CeOsSi (P4/nmm): theory against experiment

### Volume
| source | value | notes |
|---|---|---|
| r2SCAN | 20.44 Å³/atom | calculated |
| lab | 20.02 Å³/atom | diffraction |